[r²SCAN+rVV10] orthorhombic Ta2O5 (Pmmn, orthorhombic), +1.6% biaxial strain in the (100) plane: volume = 14.0 Å3/atom; vs experimental value: unstrained Ta2O5 (Pmmm): volume = 12.73 Å³/atom (diffraction)
[r2SCAN] Si2GeSn (Fmm2), at 1 GPa: volume = 25.0 Å3/atom